{"formula": "Cd2Al3GaS8", "sg": "C2, no. 5", "xc": "M06-2X", "calculated min. direct gap [eV]": 6.299}
{"formula": "Cu2HgGeS2Te2", "sg": "Fmm2", "xc": "GGA-PBEsol", "density of states within about 0.2 eV of the Fermi energy [states/eV per atom]": 0.105}
{"formula": "ZrTaSi", "sg": "I4/mmm, no. 139", "xc": "GAM", "atomic volume [Å³/atom]": 17}
{"formula": "NaAc2FeSe6", "sg": "Fm-3m, no. 225", "xc": "BEEF-vdW", "atomic volume [Å³/atom]": 25}
{"formula": "Ti2Ag5", "sg": "I4/mmm, no. 139", "xc": "EAM (force field)", "incompressibility [GPa]": 98}
{"formula": "rutile tantalum dioxide", "lab value": "TaO2 (I41/a): volume = 11.31 Å³/atom (diffraction)", "xc": "MACE-MPA-0 (machine-learned potential)", "atomic volume [Å³/atom]": 12}
{"formula": "ZnSnO3", "sg": "P4/mbm", "xc": "TASK", "CBM effective mass [mₑ]": 0.24}
{"formula": "WMnFeZn", "sg": "F-43m", "case": "on the lattice of WMnFeAl", "xc": "r²SCAN", "magnetization M [Bohr magnetons per atom]": 1.2}